DFT results

PBEsol, quasi-harmonic to first order run on Ru2SrP2 (space group I4/mmm) finished: average linear thermal expansion coefficient at 300 K (PBEsol) = 9.8 ppm/K, mean linear CTE (300–1000 K, PBEsol) = 10.4 ppm/K, GGA-PBEsol mean Grüneisen coefficient at 300 K = 1.06
PBEsol, quasi-harmonic to first order run on KBa2BiO (space group P4/mmm) finished: average linear thermal expansion coefficient at 300 K (PBEsol) = 25.5 ppm/K, GGA-PBEsol mean Grüneisen coefficient at 300 K = 2.17
PBEsol, quasi-harmonic to first order run on AlThSm2C (space group P4_2/mmc) finished: average linear thermal expansion coefficient at 300 K (PBEsol) = 4.6 ppm/K, mean linear CTE (300–1000 K, PBEsol) = 5.0 ppm/K, GGA-PBEsol mean Grüneisen coefficient at 300 K = 0.69, (∂P/∂T)_V at 300 K from PBEsol = 1.11 MPa/K
PBEsol, quasi-harmonic to first order run on Ru2PrB2 (space group Fddd) finished: average linear thermal expansion coefficient at 300 K (PBEsol) = 5.0 ppm/K, mean linear CTE (300–1000 K, PBEsol) = 6.0 ppm/K, GGA-PBEsol mean Grüneisen coefficient at 300 K = 1.19
PBEsol, quasi-harmonic to first order run on Tl2MgSr (space group Fm-3m) finished: average linear thermal expansion coefficient at 300 K (PBEsol) = 24.5 ppm/K, GGA-PBEsol mean Grüneisen coefficient at 300 K = 1.73, (∂P/∂T)_V at 300 K from PBEsol = 2.58 MPa/K
PBEsol, quasi-harmonic to first order run on Pt4YGe12 (space group Im-3) finished: average linear thermal expansion coefficient at 300 K (PBEsol) = 12.4 ppm/K, mean linear CTE (300–1000 K, PBEsol) = 12.9 ppm/K, GGA-PBEsol mean Grüneisen coefficient at 300 K = 2.04, (∂P/∂T)_V at 300 K from PBEsol = 4.37 MPa/K
PBEsol, quasi-harmonic to first order run on Pb2Tl4TbNa (space group I4/mmm) finished: average linear thermal expansion coefficient at 300 K (PBEsol) = 24.6 ppm/K, GGA-PBEsol mean Grüneisen coefficient at 300 K = 2.09, (∂P/∂T)_V at 300 K from PBEsol = 3.22 MPa/K
PBEsol, quasi-harmonic to first order run on CoZr2 (space group I4/mcm) finished: average linear thermal expansion coefficient at 300 K (PBEsol) = 8.1 ppm/K, mean linear CTE (300–1000 K, PBEsol) = 8.4 ppm/K, GGA-PBEsol mean Grüneisen coefficient at 300 K = 1.28, (∂P/∂T)_V at 300 K from PBEsol = 2.97 MPa/K [expt.: linear thermal expansion coefficient = 10.3 10⁻⁶/K (303 to 573 K, high-temperature powder XRD)]